rhombohedral LaO3Y [R-3], 3 GPa
functional: r2SCAN
volume: 15.6 Å³/atom

rhombohedral C5P4 [R3c]
functional: r²SCAN+D3(BJ)
volume: 21.4 Å³/atom

triclinic Co4Pt7 [P-1]
functional: r2SCAN
volume: 14.1 Å³/atom

hexagonal CrGa2 [P6/mmm]
functional: PBEsol
volume: 14.5 Å³/atom

tetragonal BGaZr4 [P4/mcc], 5 GPa
functional: PET-OMat-S (machine-learned potential)
volume: 17.7 Å³/atom

hexagonal O2Si [P6322], -1% uniaxial strain parallel to [1-100]
functional: Vashishta (force field)
volume: 15.0 Å³/atom
expt.: unstrained O2Si (P3221): volume = 12.54 Å³/atom (diffraction)

tetragonal AgAlSe4Sn [I-4]
functional: PET-OMAD-S (machine-learned potential)
volume: 26.2 Å³/atom

orthorhombic AsIn6P4Sb [C222]
functional: GFN1-xTB (tight binding)
volume: 27.9 Å³/atom